Computed values

At the MACE-MPA-0+D3(BJ) (machine-learned potential) level, Sr3TiSiO7 (I4mm, tetragonal) shows a mean atomic volume of 12.1 Å^3/atom. According to OFR2, Ta4Sb2AsP (P-3m1, trigonal) has a mean atomic volume of 19.2 Å^3/atom. According to SOGGA, Hg2Zn3Se4Te (R3m, rhombohedral) has a mean atomic volume of 25.8 Å^3/atom. According to PET-OMat-S (machine-learned potential), Mn2FeNi2CoAl2 (P-4m2, tetragonal) has a mean atomic volume of 11.8 Å^3/atom. According to DFT (r2SCAN), V2CoIrSi2 (P-4m2, tetragonal) (+1% [110] uniaxial strain) has a mean atomic volume of 14.4 Å^3/atom. At the hybrid DFT (HSE06) level, CsMg2Cd2As3 (P-4m2, tetragonal) shows a mean atomic volume of 27.6 Å^3/atom. At the DFT (LDA) level, Ba3Zn2Ge2 (Immm, orthorhombic) shows a mean atomic volume of 28.1 Å^3/atom. At the r2SCAN+D3(BJ) level, Ti3S2Se4 (P3m1) shows a mean atomic volume of 20.9 Å^3/atom. According to BLYP, lithium permanganate (Cmcm, orthorhombic) has a mean atomic volume of 13.4 Å^3/atom. Experimentally, it has a volume of 12.27 Å³/atom (diffraction). According to DFT (r2SCAN), strontium orthogermanate (I4/mmm, tetragonal) has a mean atomic volume of 13.0 Å^3/atom. According to DFT (LDA), NbIr2Al (Fm-3m, cubic) has a mean atomic volume of 14.8 Å^3/atom. According to DFT-PBEsol, BaZrPd2Sb2 (P-3m1, trigonal) (-3% (0001) biaxial strain) has a mean atomic volume of 23.3 Å^3/atom. At the hybrid DFT (HSE06) level, MgLaIrGe2 (I-4m2, tetragonal) shows a mean atomic volume of 19.5 Å^3/atom. According to DFT (r2SCAN), Cu2In2S3Te (C2, monoclinic) (P = 4 GPa) has a mean atomic volume of 22.0 Å^3/atom. At the rVV10+SOC level, BaSn2 (P6/mmm, hexagonal) shows a mean atomic volume of 36.8 Å^3/atom. When BaSn2 (P-3m1) is measured, the volume is 34.65 Å³/atom (293 K, diffraction). At the PET-OMat-S (machine-learned potential) level, Fe5Co2Ni (R3m) (+1.2% biaxial strain in the (0001) plane) shows a mean atomic volume of 11.6 Å^3/atom.